{"compound": "B2 AgSc(110) surface", "system": "12.2 Å thick layer", "method": "r2SCAN+rVV10", "N(E) within ~0.2 eV of E_F [states/eV per atom]": 0.900}
{"compound": "rock salt PbSe(110) surface", "space_group": "Fm3̄m, #225", "system": "15.4 Å thick layer", "method": "GGA-PBE", "EA [eV]": 4.26, "experiment": "PbSe (Fm-3m): electron affinity 4.2 eV"}
{"compound": "Na4OBr2", "space_group": "I4/mmm", "system": "(001) surface, 21.8 Å film", "method": "HSE06@PBE", "calculated bandgap [eV]": 3.76}
{"compound": "wurtzite AlAs", "space_group": "P63mc", "system": "(10-10) surface, 10.4 Å film", "method": "HSE06@PBE", "calculated bandgap [eV]": 2.23, "experiment": "bulk AlAs (cubic, F-43m): band gap 2.16 eV (indirect)"}
{"compound": "Au₅Pt₃Sr₈As₈", "space_group": "Amm2, #38", "method": "optB88-vdW", "calculated bandgap [eV]": 0.00}
{"compound": "corundum-type In₂O₃(0001) surface", "system": "7.4 Å thick layer", "method": "r²SCAN", "mean nearest-neighbour (NN) spacing [angstrom]": 2.067, "distance between the top and bottom atomic planes of the slab [angstrom]": 4.949, "smallest interatomic separation [angstrom]": 1.990}
{"compound": "NiLaSi(110) surface", "space_group": "I4₁md, #109", "system": "7.3 Å thick layer", "method": "r²SCAN", "E_surf [J/m²]": 1.20}
{"compound": "MoHfN₂", "space_group": "P6̄m2, #187", "system": "C substitutional on N (C_N), 1/18 substitution", "method": "LDA", "remark": "doubtful: it includes the strain energy of another functional's geometry", "ΔE_sub [eV]": 1.96}
{"compound": "CuAu-ordered Ga₂AsSb", "space_group": "P4̄m2, #115", "system": "neutral Ga vacancy (V_Ga), periodic cell with 32 atoms", "method": "GGA-PBEsol", "mean outward relaxation of the nearest neighbours around the defect [angstrom]": -0.342, "largest displacement of a host atom [angstrom]": 0.489}
{"compound": "Heusler Co₂FeSi(110) surface", "system": "5.9 Å thick layer", "method": "GGA-PBE", "N(E) within ~0.2 eV of E_F [states/eV per atom]": 0.760, "electron spin polarization in an energy window around E_F [%]": -23.87, "maximum local spin moment [μ_B]": 2.887}
{"compound": "TaWN2", "space_group": "P3m1", "system": "(11-20) surface, 4.6 Å film", "method": "GGA-PBE", "calculated bandgap [eV]": 0.00}
{"compound": "Cr₂BaAs₂(101) surface", "space_group": "I4/mmm, #139", "system": "11.8 Å thick layer", "method": "GGA-PBE", "remark": "not the ground state", "calculated bandgap [eV]": 0.00, "experiment": "bulk Cr2BaAs2 (I4/mmm): band gap 0 eV (a metal, no gap)"}
{"compound": "PdRbCsBr₆", "space_group": "F4̄3m, #216", "method": "r²SCAN", "E_f [eV per atom]": -1.29}
{"compound": "WTi(100) surface", "space_group": "Cmmm, #65", "system": "7.8 Å thick layer", "method": "r²SCAN", "work function φ [eV]": 3.79}
{"compound": "Sb₄SeS₃I₄", "space_group": "Pm, #6", "method": "PET-OMat-S+D3(BJ) (machine-learned potential)", "volume per atom [A^3/atom]": 29.4}
{"compound": "Fe₂BaPAs(100) surface", "space_group": "I4mm, #107", "system": "5.8 Å thick layer", "method": "GGA-PBEsol", "remark": "doubtful", "N(E) within ~0.2 eV of E_F [states/eV per atom]": 1.313}